Simulation summary

According to LDA, WSSe [#187] has a calculated energy band gap of 0.8 eV. As measured, WSSe (P3m1) has an optical gap of 1.9 eV (film, 1 layer, 0 K, photoluminescence).
According to GW (G0W0 from PBEsol), MgZnO2 [#26] (uniaxially strained by +1.6% along [100]) has a calculated energy band gap of 3.8 eV. In experiments on MgZnO2 (alloy, P63mc), the band gap is 4.5 eV (film).
According to PBE, NiFe [#99] (under biaxial strain of -1.5% in the (001) plane) has a calculated energy band gap of 0.0 eV.
At the HSEsol level, Al2B2N3As [#187] (constrained to the Al2B2N3P lattice) shows a calculated energy band gap of 0.2 eV.
At the GLLB-SC level, CdPbS2 [#59] (constrained to the MgPbS2 lattice) shows a calculated energy band gap of 1.1 eV.
At the PBE level, GaAl2N3 [#119] shows a calculated energy band gap of 2.9 eV. Measurements on GaAl2N3 (alloy, P63mc) find a band gap of 4.87 eV (film, optical transmittance and reflectance).
At the HSE06@PBE level, InGaN2 [#115] (+1% (001) biaxial strain, out-of-plane dimension fixed) shows a calculated energy band gap of 1.3 eV. Experimentally, In0.5Ga0.5N (alloy, wurtzite, P63mc) has a band gap of 1.75 eV (film, 295 K, optical absorption).
At the HSE06@PBE level, Li8SrCaB4O12 [#10] (+4.5% [001]/[010] shear strain) (remark: doubtful: the step to a band edge, which was taken from another method's bands, may not hold here) shows a calculated energy band gap of 6.3 eV.
At the r2SCAN level, Ag2Cu3Al3 [#12] (under 6 GPa) shows a calculated energy band gap of 0.0 eV.
At the HSE06 level, NaLiSc2Hf4O12 [#6] shows a calculated energy band gap of 5.8 eV.
At the HSE06 level, Y3ScO6 [#156] shows a calculated energy band gap of 5.4 eV.
At the r2SCAN level, Hf4Ti3N7 [#166] (uniaxially strained by +1.5% along [0001]) shows a calculated energy band gap of 0.0 eV.
According to GW (G0W0 from PBE), fluorite cadmium fluoride (under biaxial strain of -2% in the (111) plane) has a calculated energy band gap of 5.4 eV. As measured, unstrained CdF2 (Fm-3m) has a band gap of 8.0 eV (approximate).
At the LDA level, palmierite-type Sr3P2O8 (uniaxially strained by +2% along [11-20]) shows a calculated energy band gap of 5.4 eV.
According to PBE+D3(BJ), Mo2S3Se [#156] (uniaxially strained by +3.6% along [11-20]) has a calculated energy band gap of 0.5 eV. In the lab, Mo2S3Se (alloy, P63/mmc) shows an optical gap of 1.79 eV (1 layer, photoluminescence).
At the PBEsol level, Ba2ZrHfO6 [#123] (constrained to the Ba2ZrTiO6 lattice) shows a calculated energy band gap of 3.4 eV.